Computed values

Ce4AuPdCu2 in Pmmm / DFT-PBEsol / density of states within about 0.2 eV of the Fermi level 2.279 states/eV per atom
CsTlCl3 in Fm-3m / DFT (r2SCAN) / lattice constant a 11.17 Å / density 4.226 g/cm³ / mean distance to the nearest neighbour 2.914 Å / shortest distance from Cl to its first shell of neighbours 2.607 Å / longest distance from Cl to its first shell of neighbours 2.607 Å
Au3Fe in C2/m / DFT-PBE / net magnetic moment 0.76 μB/atom; vs experiment: Au3Fe (alloy, Fm-3m): saturation moment per atom = 0.725 μB
Ti4VCN4 in R3m, biaxial ε∥ = +1.5%, (0001) plane / LAK / density of states within about 0.2 eV of the Fermi level 0.462 states/eV per atom
Sn in P63/mmc / DFT (LDA) / volume 32.9 Å³/atom; vs experiment: Sn (I41/amd): volume = 27.05 Å³/atom (diffraction)
BeTeO4 in I-4 / LAK / volume 14.9 Å³/atom
InGaAl2S6 in R3 / SevenNet-l3i5 (machine-learned potential) / elastic constant C44 21.50 GPa / Poisson's ratio (Hill average) 0.349 / longitudinal speed of sound in a polycrystal 5.841 km/s / transverse speed of sound in a polycrystal 2.816 km/s / elastic Debye temperature 352.2 K
PtNiGe2 in Pmn21, under uniaxial strain of +1% in the [001] direction / DFT-PBE / longest distance from Ge to its first shell of neighbours 2.658 Å / mean transverse strain -0.317 %